In experiments on MgSiAs2 (I-42d), the band gap is 1.83 eV.
Task: estimate the optB88-vdW result for MgSiAs<sub>2</sub> (magnesium silicon arsenide) (space group Cm) (remark: doubtful: the gap is so narrow that the bands may be crossed or inverted).
Answer: calculated direct band gap 0.134 eV